DFT results

compound, space group, case, functional, remark, result, lab value
BaTe3, P-421m, -, "r²SCAN, without spin-orbit coupling, averaged at 300 K, over all directions", -, average effective mass of holes 1.24 mₑ, -
orthorhombic CaPtIn₂, Cmcm, -, r2SCAN, -, heat of formation -0.82 eV per atom, -
orthorhombic yttrium diselenide, Immm, -, r2SCAN, -, volume per atom 25.8 Å3/atom, -
tetragonal Rb₂NaMnF₆, I4/mmm, -, r²SCAN+U, -, calculated density 4.01 g cm⁻³; decomposition energy (negative if stable) -34 meV atom⁻¹, -
orthorhombic TlThVTe₅, Pmma, -, r2SCAN, -, net magnetization 0.00 μ_B/atom, -
trigonal As₃TeSe₂, P3̄m1, -, r²SCAN+rVV10, -, volume per atom 24.2 Å3/atom, -
orthorhombic Mg₂ZnO₃, Cmc2₁, -, ensemble Monte Carlo (on r²SCAN's valleys corrected by HSE06), -, relative decrease in electron velocity between the peak-velocity field and twice that field 31 %; peak drift velocity v_p of electrons 2.44 10⁷ cm/s; field E at which electron v_d reaches 90% of v_max 410 kV/cm; MC-simulated electron mobility μ_n along the applied field 310 cm2/V·s; electron peak-velocity field 540 kV/cm; average electron energy at 300 kV/cm 0.112 eV, -
tetragonal thorium oxytelluride, P4/nmm, "temperature: 600, bands: hse06, carriers: holes, doping: 19", strained cells' stresses (r²SCAN+rVV10), -, longitudinal elastic modulus (AMSET input) 159 GPa, -
TiNb3S6, P6322, "wavelength: 920, thickness: 10", r2SCAN, "only rough, in a semimetal", "principal plasma energy ratio ħω_p,mid/ħω_p,max 0.96", -
orthorhombic CdZn₃Se₄, Pmn2₁, -, HSE06, -, calculated minimum direct band gap 2.10 eV; calculated density 5.28 g cm⁻³; decomposition energy (negative if stable) 8 meV atom⁻¹, "CdZn3Se4 (alloy, F-43m): band gap 2.46 eV (film, 15 K, photoluminescence)"
Mo2As3P, Cm, gap: HSE06, "Meep, on r²SCAN", -, best focus (BF) difference between two pitches on the photomask 8.9 nm; contrast of the reticle's dense line/space pattern 91.8 %, -
monoclinic BaSiP₂, C2/c, -, strained cells' stresses (r²SCAN+rVV10), -, longitudinal elastic modulus (AMSET input) 106 GPa, -